Calculated properties

## Pd₂Pt₃Ag (P3̄m1)
r²SCAN results
incompressibility: 209 GPa

## Ti₁₀MnSb₅ (I422)
r²SCAN results
Mn–Sb nearest-neighbor distance: 2.63 Å
first-neighbor distance r(Ti–Ti): 2.63 Å
Ti–Mn nearest-neighbor distance: 2.76 Å
Ti–Sb nearest-neighbor distance: 2.76 Å

## CaRhPdAs2 (I-4m2)
r²SCAN results
V/N: 18 Å³/atom

## Ba₂Pt (P4₂/mnm)
r²SCAN results
average Bader volume per Ba atom: 41.3 Å3
average Bader volume per Pt atom: 48.4 Å3

## FeIn2S4 (Fd-3m)
HSE06 results
calculated min. direct gap: 1.65 eV
lab value: FeIn2S4 (alloy, Fd-3m): band gap 1.45 eV (80 K, optical transmission)

## YScCuIn (F4̄3m)
r²SCAN results
unscreened Drude plasma energy: 3.00 eV
position of the lowest plasmon resonance: 12.38 eV
−Re(ε)/Im(ε) at a wavelength of 633 nm: 0.02
αs (opaque sample): 50 %
luminous transmittance T_lum for a 10 nm thin film: 36 %
mean imaginary part of the interband dielectric function from 800 to 2500 nm: 30

## CaAg₂HfF₈ (Pmmm)
r²SCAN results
stiffness matrix element C11: 153 GPa
stiffness matrix element C12: 51.1 GPa
stiffness matrix element C13: 62.8 GPa
stiffness matrix element C22: 120 GPa
stiffness matrix element C23: 50.1 GPa
stiffness matrix element C33: 115 GPa

## Tl3Pr2TbS6 (C2/m)
r2SCAN+rVV10 results
electron effective mass: 0.99 mₑ

## YbRh₂Ge₂ (I4/mmm)
r²SCAN results
Re εr at 633 nm wavelength: 0.29
imaginary part of the dielectric function at 633 nm: 17

## C₁₁H₁₁N₃O₆S (Cc)
r2SCAN+rVV10 shifted to the HSE06 gap results
real part of the refractive index at 589 nm with the electric field 28° off the a axis: 1.75
refractive index nb at 589 nm: 1.79
principal refractive index at 589 nm (axis inclined 32° to c): 1.97

## Rb₃Mg₂PaSe₆ (C2/m)
r2SCAN+rVV10 shifted to the HSE06 gap results
n(0): 2.24
electronic dielectric constant: 5.02
refractive index at 589 nm: 2.38
zero-frequency electronic birefringence Δn(0): 0.097
birefringence at a wavelength of 589 nm: 0.145
Abbe coefficient: 11

## Ca4N2HBr (R-3m)
r2SCAN shifted to the HSE06 gap results
n(0): 2.13
electronic dielectric constant: 4.53
refractive index at 589 nm: 2.24
zero-frequency electronic birefringence Δn(0): 0.053
birefringence at a wavelength of 589 nm: 0.072
Abbe coefficient: 13

## Ta₄Nb₄Rh (I4/mmm)
r²SCAN results
partial DOS of Ta 5d states at EF per eV and Ta atom: 0.69
partial DOS of Nb 4d states at EF per eV and Nb atom: 0.85
partial DOS of Rh 4d states at EF per eV and Rh atom: 0.27

## Sr₂MgAg₂ (C2/m)
r²SCAN results
remark: metallic, and in good metals electrons carry most of the heat
ratio of bulk to shear moduli (K/G): 2.51
longitudinal wave velocity: 3.17 km s⁻¹
sound velocity vT (shear mode): 1.62 km s⁻¹
average sound velocity: 1.81 km s⁻¹
ΘD: 174 K
minimum lattice thermal conductivity κ_min: 0.37 W/mK

## HfRhZn₂ (Pmmn)
r²SCAN results
average Bader volume per Hf atom: 13.4 Å3
average Bader volume per Rh atom: 19.7 Å3
average Bader volume per Zn atom: 14.2 Å3

## Ba₄Nb₁₄O₂₃ (Cmmm)
r²SCAN results
interband imaginary permittivity ε″ at 0.5 eV: 18
interband imaginary permittivity ε″ at 0.75 eV: 15
interband imaginary permittivity ε″ at 1 eV: 9.1
interband imaginary permittivity ε″ at 1.25 eV: 8.5
interband imaginary permittivity ε″ at 1.5 eV: 7.2
interband imaginary permittivity ε″ at 2 eV: 11